Computed values

ZnAl3Sr2 [R-3m, #166]
functional: DFT (r2SCAN)
formation energy: -0.26 eV per atom

SnGeSi4 [P3m1, #156], uniaxial strain ∥ [0001]: -1.6%
functional: DFT (r2SCAN)
mean transverse strain: 0.295 %

CaIrNiP2 [I-4m2]
functional: DFT (r2SCAN)
density of states within about 0.2 eV of the Fermi level: 0.587 states/eV per atom
Drude plasma energy (mean over directions): 3.393 eV
Drude plasma energy (in the basal plane): 2.945 eV
Drude plasma energy (along c): 4.146 eV
resistivity times mean free path, ρλ (mean over directions): 17.04 10⁻¹⁶ Ω m²
resistivity times mean free path, ρλ (in the basal plane): 22.47 10⁻¹⁶ Ω m²

ScSeF [Cmcm, #63]
functional: DFT-PBEsol
mean electron effective mass: 3.18 electron masses

TiPt2S2Se4 [P3m1], -1.5% biaxial strain in the (0001) plane, other dimensions held
functional: r2SCAN+D3(BJ)
density of states within about 0.2 eV of the Fermi level: 0.189 states/eV per atom
energy relative to the unstrained cell: 6.098 meV/atom
mean in-plane stress, positive in tension: -3.231 GPa

Cu2Ir [C2/m, #12]
functional: DFT (LDA)
density of states within about 0.2 eV of the Fermi level: 1.152 states/eV per atom

Mg3TlN [Pm-3m]
functional: DFT (r2SCAN)
bulk modulus: 78 GPa

GaAuS2 [Cc, #9]
functional: PET-OMAD-S (machine-learned potential)
bulk modulus: 32 GPa

GaZn2SrGe [I4mm, #107]
functional: hybrid DFT (HSE06)
formation energy: -0.41 eV per atom

LuIr [P63/mmc]
functional: DFT-PBEsol
volume: 21.1 Å³ per atom
lab value: LuIr (Pm-3m): volume 18.50 Å³/atom (diffraction)

RhAlLi2O4 [P2/m, #10]
functional: PET-OMat-S (machine-learned potential)
lowest optical phonon at the zone centre (negative if imaginary): 139.5 cm⁻¹

GaSn2CuO4 [C2/m, #12]
functional: DFT-PBEsol
calculated smallest direct gap: 1.224 eV